DFT results

With DFT-PBEsol, we obtain for tetragonal Zn$_{2}$Sc (I4/mmm) a θ$_{D}$ from elastic constants of 366.5 K.
With DFT-PBE, we obtain for rhombohedral ordered Sn$_{0.25}$Ge$_{0.75}$Te (R$\bar{3}$m) a θ$_{D}$ from elastic constants of 263.8 K.
Calculations on orthorhombic Al$_{3}$Ga$_{3}$P$_{5}$As (Pmm2) with GFN1-xTB (tight binding) yield a θ$_{D}$ from elastic constants of 380.1 K.
Calculations on trigonal TaZrN$_{2}$ (P$\bar{3}$m1) with DFT-PBE yield a θ$_{D}$ from elastic constants of 595.3 K.
Calculations on rhombohedral AuPt (R$\bar{3}$m) with DFT-PBEsol yield a θ$_{D}$ from elastic constants of 216.6 K.
With DFT-PBE, we obtain for orthorhombic Cd$_{3}$SeTe$_{2}$ (Imm2) a θ$_{D}$ from elastic constants of 164.0 K.
With DFT-PBEsol, we obtain for cubic PtVTi$_{2}$ (Fm$\bar{3}$m) a θ$_{D}$ from elastic constants of 367.7 K.
With DFT-PBEsol, we obtain for orthorhombic ordered In$_{0.5}$Ga$_{0.5}$P$_{0.75}$Sb$_{0.25}$ (Amm2) (remark: doubtful) a θ$_{D}$ from elastic constants of 298.3 K.
Calculations on trigonal Ga$_{3}$PAs$_{2}$ (P3m1) with DFT-PBE yield a θ$_{D}$ from elastic constants of 354.7 K.
With DFT-PBEsol, we obtain for fluorite-type Ga$_{2}$Au a θ$_{D}$ from elastic constants of 179.1 K. Measurements on it find a Debye temperature of 192 K (calorimetric, specific heat at 1.4-4.2 K).
Calculations on orthorhombic ordered Ga$_{0.5}$Al$_{0.5}$N (Pmn2$_{1}$) with MACE-MPA-0+D3(BJ) (machine-learned potential) yield a θ$_{D}$ from elastic constants of 710.3 K.
Calculations on trigonal Ga$_{2}$AlP$_{3}$ (P3m1) with DFT-PBEsol yield a θ$_{D}$ from elastic constants of 457.2 K.
Calculations on cubic Co$_{3}$W (Pm$\bar{3}$m) with r2SCAN+rVV10 yield a θ$_{D}$ from elastic constants of 523.7 K.
With PW91, we obtain for tetragonal ordered ZnTe$_{0.25}$Se$_{0.5}$S$_{0.25}$ (P$\bar{4}$2m) a θ$_{D}$ from elastic constants of 252.8 K.
Calculations on hexagonal gallium(III) nitride with DFT-PBEsol yield a θ$_{D}$ from elastic constants of 618.9 K. When GaN (P63mc) is measured, the Debye temperature is 600 K (wurtzite).
Calculations on hexagonal Pb$_{2}$RbPBr$_{2}$ (P$\bar{6}$m2) with RPBE yield a θ$_{D}$ from elastic constants of 150.9 K.
Calculations on monoclinic Al$_{2}$In$_{3}$BP$_{6}$ (Cm) with SevenNet-0 (machine-learned potential) yield a θ$_{D}$ from elastic constants of 316.2 K.
Calculations on monoclinic Al$_{4}$NPAs$_{2}$ (Cm) with GFN1-xTB (tight binding) yield a θ$_{D}$ from elastic constants of 390.2 K.
Calculations on NbN (P63mc) with SevenNet-0 (machine-learned potential) yield a θ$_{D}$ from elastic constants of 349.4 K. In experiments on NbN (hexagonal epsilon-NbN, P63/mmc), the Debye temperature is 738 K (ceramic, 300 K, from elastic constants, ultrasonic interferometry).
Calculations on MnSe (Cmc21) with DFT-PBEsol yield a θ$_{D}$ from elastic constants of 178.5 K. As measured, MnSe (cubic, Fm-3m) has a Debye temperature of 360 K.
With PBE+D3, we obtain for tetragonal Ga$_{3}$P$_{2}$Sb (I$\bar{4}$m2) a θ$_{D}$ from elastic constants of 337.7 K.
With DFT-PBEsol, we obtain for tetragonal ordered Hf$_{0.5}$Ti$_{0.5}$N (P4/mmm) a θ$_{D}$ from elastic constants of 637.9 K.
Calculations on rhombohedral PbB$_{2}$GeO$_{6}$ (R$\bar{3}$) with DFT-PBEsol yield a θ$_{D}$ from elastic constants of 464.7 K.
With DFT-PBEsol, we obtain for trigonal ordered Cd$_{0.25}$Zn$_{0.75}$S$_{0.75}$Se$_{0.25}$ (P3m1) a θ$_{D}$ from elastic constants of 286.8 K.